compound & symmetry & functional & remark & result & measured \\
\hline
carobbiite (KF) & - & BLYP & - & atomic volume 20.4 Å^3/atom & volume 19.11 Å³/atom (diffraction) \\
TmNi2B2C & #139 & r²SCAN+D3 & - & vL 6.14 km s⁻¹; shear-wave speed 3.16 km s⁻¹; Debye temperature (ΘD) 477 K & TmNi2B2C (phase not stated): Debye temperature 320 K (1.5 to 400 K, calorimetric, specific heat) \\
layered perovskite La2Ti2O7 & #4 & B3LYP & - & enthalpy of formation -3.66 eV per atom & - \\
Ba2EuSbO6 & Fm-3m & PBE0 & - & static dielectric constant κ 22.9 & static permittivity 16.3 (at 1 MHz) \\
monazite EuPO4 & - & hybrid DFT (HSE06) & - & theoretical band-gap energy 2.95 eV & - \\
FePS3 & #12 & DFT (PBE) & in its own antiferromagnetic order & net spin moment 0.00 μB/atom & - \\
Td-WTe2 & - & SCAN & the same as without the splitting, since it is a metal in SCAN & highest zone-center phonon frequency with LO-TO splitting 242 1/cm & - \\
Mo & #229 & MS2 & - & net spin moment 0.00 μB/atom & - \\
NiAs-type PtSn & P63/mmc & optB86b-vdW & - & enthalpy of formation -0.56 eV per atom & formation enthalpy -117 kJ/mol (give or take 0.022, at 298 K, by direct calorimetry) \\
P2Se5 & #14 & DFT (PBEsol) & - & unit cell dimension a 6.889 Å; unit-cell parameter b 20.023 Å; lattice parameter c 5.525 Å; lattice parameter β 113.04 ° & - \\
aragonite-type BaCO3 & - & SCAN & - & enthalpy of formation -2.48 eV per atom & formation enthalpy -1218.8 kJ/mol (witherite, 298.15 K) \\
L12 LiAl3 & - & r²SCAN+D3 & - & C33 153 GPa; C44 49.2 GPa; C66 49.2 GPa & - \\